Al₂HgTe₄ (I4̄) by DFT (PBEsol) → ΔHf -0.34 eV atom⁻¹
PbGe (F4̄3m) by DFT (PBEsol) → elastic stiffness coefficient c44 22.02 GPa, isotropic Poisson ratio (VRH) 0.314, aggregate compressional wave velocity VP 2.981 km s⁻¹, S-wave velocity of the polycrystalline material 1.552 km s⁻¹, elastic Debye temperature θD 163.7 K
hcp Cd (P6₃/mmc) by DFT (PBE) → electronic density of states near the Fermi level (within about 0.2 eV) 0.298 states/eV per atom, mean carrier speed at the Fermi energy 12.16 10⁵ m/s, unscreened plasma energy averaged over polarisation directions 8.076 eV, free-carrier plasma energy in the ab plane 7.934 eV, intraband plasma energy for polarisation parallel to the c axis 8.354 eV, mean ρ0 × λ over crystal directions 10.51 10⁻¹⁶ Ω m²
CdAg₂ (R3̄m), with the lattice vectors of Ag₂In by DFT (PBEsol) → c-axis resistivity scaling figure of merit (ρ0λ) 9.249 10⁻¹⁶ Ω m²
rock-salt SnSb (Fm3̄m) by DFT (PBEsol) → electronic density of states near the Fermi level (within about 0.2 eV) 0.440 states/eV per atom, mean carrier speed at the Fermi energy 13.62 10⁵ m/s, Voigt–Reuss–Hill shear modulus 28.77 GPa, aggregate Young's modulus Y (VRH) 74.37 GPa, elastic stiffness coefficient c11 143.0 GPa, elastic stiffness coefficient c12 18.03 GPa
BeTe (F-43m), +2% uniaxial strain along [111] by GFN1-xTB (tight binding) → energy relative to the unstrained structure 4.606 meV per atom, uniaxial stress (tension positive) 3.424 GPa
3C-SiC (F-43m), +4.5% biaxial strain in the (110) plane by EDIP (force field) → cell volume per atom 11.0 Å^3/atom; vs expt.: unstrained SiC (F-43m): volume = 10.35 Å³/atom (diffraction)
VTaN₂ (P6̄m2) by MACE-MPA-0 (machine-learned potential) → Voigt–Reuss–Hill shear modulus 104.9 GPa, aggregate Young's modulus Y (VRH) 276.9 GPa, elastic stiffness coefficient c11 456.4 GPa, elastic stiffness coefficient c12 178.6 GPa, elastic stiffness coefficient c13 125.6 GPa, elastic stiffness coefficient c33 529.7 GPa
WNbGeSi3 (P4mm) by DFT (r2SCAN) → elastic stiffness coefficient c33 445.6 GPa, elastic stiffness coefficient c44 199.3 GPa, isotropic Poisson ratio (VRH) 0.171, aggregate compressional wave velocity VP 7.050 km s⁻¹, S-wave velocity of the polycrystalline material 4.441 km s⁻¹, elastic Debye temperature θD 598.5 K
AgCaTeF (P4/nmm) by DFT (LDA) → bulk modulus B0 68 GPa
cubic FeVSb, at 2 GPa by BLYP → cell volume per atom 16.5 Å^3/atom
Pd₂LaGe₂ (I4/mmm) by DFT (PBEsol) → bulk modulus B0 119 GPa
TiSb₂ (I4/mcm), biaxially strained by +0.5% in the (001) plane by DFT (PBEsol) → cell volume per atom 21.1 Å^3/atom; vs expt.: unstrained TiSb2 (I4/mcm): volume = 21.42 Å³/atom (293 K, diffraction)
hexagonal diamond Si (P6₃/mmc), at 2 GPa by SCC-DFTB (tight binding) → cell volume per atom 20.0 Å^3/atom; vs expt.: Si (Fd-3m) at ambient pressure: volume = 20.02 Å³/atom (298 K, diffraction)
ordered InP₀.₇₅Sb₀.₂₅ (P4̄3m) by DFT (PBEsol) → bulk modulus B0 59 GPa
Al (Fmmm) by WC → cell volume per atom 18.4 Å^3/atom; vs expt.: Al (Fm-3m): volume = 16.60 Å³/atom (diffraction)